DFT results

PBEsol predicts that V3AgS6 [P31m] (remark: the magnetic order is undecided) has a largest atomic moment of 0.52 μB, a magnetisation of 0.00 T, a size of the spin polarisation at Fermi level of 0.0 % and a lead of parallel spins over the best other order of -2 meV per magnetic atom. r2SCAN predicts that NaCuFe2S4 [Pmn21] has a volume of 20.2 Å³ per atom. r2SCAN gives Pd4Ti4MgLi [P4/mmm] a density of 7.03 g/cm³, a cohesive energy of 4.39 eV/atom and a states at Fermi level of 0.488 per eV per atom. r²SCAN+U gives MoPdF5 [Amm2] a largest atomic moment of 1.67 μB, a magnetisation of 0.00 T and a lead of parallel spins over the best other order of -94 meV per magnetic atom. r2SCAN gives marcasite cobalt disulfide a net magnetic moment of 0.33 μB per atom. Experimentally, CoS2 (cubic pyrite, Pa-3) has a saturation moment per atom of 0.3 μB. r²SCAN+U predicts that NiAl2O4 [Imma] has a largest atomic moment of 1.67 μB, a magnetisation of 0.00 T and a lead of parallel spins over the best other order of -7 meV per magnetic atom. PBE gives BeLiBN2 [P-421m] a volume of 9.0 Å³ per atom. HSE06 predicts that Sc4N2S3 [Pnnm] has a volume of 17.0 Å³ per atom.